DFT results

crystal, symmetry, system, theory, remark, result, experiment
ferruccite (NaBF4), -, -, GLLB-SC, -, "theoretical direct gap E_g,dir 14.68 eV", -
GaZnMg4, P4/mmm, uniaxial strain ∥ [100]: -1.5%, r2SCAN meta-GGA, -, atomic volume 19.4 Å^3/atom, -
Sr2SeI2, R-3m, cell parameters taken from Sr2TeI2, HSE06+D3, -, single-crystal elastic constant C33 5.42 GPa; single-crystal elastic constant C44 2.38 GPa; Voigt-Reuss-Hill Poisson ratio ν_VRH 0.178, -
Pb3CdSe4, I4/mmm, at 8 GPa, WC, -, atomic volume 24.7 Å^3/atom, -
Pt2Ni7, P-62m, -, MACE-MPA-0 (machine-learned potential), -, arithmetic mean of the Voigt and Reuss shear moduli 45.62 GPa; aggregate Young's modulus Y (VRH) 127.3 GPa; single-crystal elastic constant C11 279.9 GPa; single-crystal elastic constant C12 195.0 GPa; single-crystal elastic constant C13 128.0 GPa; single-crystal elastic constant C33 368.0 GPa, -
orthorhombic WP, -, -, rSCAN, -, theoretical energy gap 0.00 eV, "band gap = 0 eV (B31, a metal, no gap)"
Rb2LiNF6, Fm-3m, -, DFT-LDA, without LO-TO splitting, highest Γ-point phonon frequency 502 cm⁻¹, -
Zn2RuZr3, I4/mmm, "ordered, space group I4/mmm, 56% unlike pairs", HSE06 hybrid DFT, doubtful: it includes the strain energy of another functional's geometry, formation enthalpy -0.44 eV per atom, -
SnMoS2Se2, R3m, external pressure of 3 GPa, r2SCAN+D3(BJ), -, density of states within about 0.2 eV of the Fermi energy 0.118 states/eV per atom, -
delta-NbN, -, -, r2SCAN meta-GGA, -, atomic volume 10.7 Å^3/atom, volume = 10.50 Å³/atom (diffraction)
RuNb7, I4/mmm, -, vdW-DF-cx, -, atomic volume 16.9 Å^3/atom, -
VPdSi, Pnma, -, r2SCAN meta-GGA, doubtful; without LO-TO splitting, highest Γ-point phonon frequency 413 cm⁻¹, -
orthorhombic AlKO2, -, (001)-plane biaxial strain: +0.8%, HSE06 hybrid DFT, doubtful, reciprocal of the direction-averaged inverse hole effective mass 4.118 mₑ, -
Fe5Pt4Ni, P4/mmm, -1.5% uniaxial strain along [001], DFT (PBEsol), -, magnetization M 1.61 μ_B/atom, -
Heusler GaCo2Fe, -, external pressure of 3 GPa, PBEsol+SOC, -, magnetization M 1.24 μ_B/atom, GaCo2Fe (Fm-3m) at ambient pressure: saturation moment per atom = 1.29 μB (at 4.2 or 5 K)
NbZrO4, R-3m, uniaxial strain ∥ [0001]: -1%, r2SCAN meta-GGA, -, atomic volume 10.6 Å^3/atom, -
C3H3BrN2S3, P21/m, -, r2SCAN+rVV10, -, reciprocal of the direction-averaged inverse hole effective mass 2.364 mₑ, -
As2Se3, -, sheet, r2SCAN meta-GGA, without LO-TO splitting, highest Γ-point phonon frequency 261 cm⁻¹, -
Ta2NbGe2Si4, Fmm2, -, PET-OMAD-S (machine-learned potential), -, atomic volume 14.9 Å^3/atom, -
SnCu5Si, P4/mmm, uniaxial strain ∥ [110]: -3%, TPSS, -, density of states within about 0.2 eV of the Fermi energy 0.284 states/eV per atom, -
Al5NiCoTa, Pmm2, cell parameters taken from TaNbNiAl5, SCAN, -, density of states within about 0.2 eV of the Fermi energy 0.472 states/eV per atom, -
Al3Au8CoTi4, P4/mmm, external pressure of 8 GPa, HSE06 hybrid DFT, -, atomic volume 15.6 Å^3/atom, -
Mn4PtFe3, Pmmm, -, DFT (PBEsol), -, ρ 11.19 g/cm³; mean nearest-neighbor separation 2.370 Å; cell parameter a 2.509 Å; unit cell dimension b 4.988 Å; lattice constant c 6.907 Å; average nearest-neighbor distance at the 12-coordinate Mn site 2.483 Å, -
Sr5CaO6, C2/m, -2% biaxial strain in the (010) plane, MACE-MPA-0 (machine-learned potential), -, atomic volume 16.5 Å^3/atom, -
Co2Fe5Mn, I4/mmm, -, DFT (PBEsol), -, magnetization M 2.12 μ_B/atom, -
Pt2TaSe3Te3, P3m1, -, v2-sregTM, -, density of states within about 0.2 eV of the Fermi energy 0.444 states/eV per atom, -
Y3Sc3RhPbSi, P-6, -1.2% biaxial strain in the (0001) plane, r2SCAN meta-GGA, -, strain perpendicular to the (0001) plane 1.322 %, -
Co2ZrLaGe2, P-3m1, -, MACE-MPA-0 (machine-learned potential), -, atomic volume 18.6 Å^3/atom, -
MoWNbSe6, Cm, (010)-plane biaxial strain: -2%, HSE12, -, theoretical energy gap 0.00 eV, -
Mg2Cd3Se4Te, Imm2, -, TM, -, formation enthalpy -0.76 eV per atom, -
Ga3PdAgRhY3, P-6, uniaxial strain ∥ [11-20]: -1.5%, r2SCAN meta-GGA, -, strain averaged over the two transverse directions 0.627 %, -
Zr2Ta2NbCo, C2/m, +2% uniaxial strain along [001], LDA (VWN), -, density of states within about 0.2 eV of the Fermi energy 0.820 states/eV per atom, -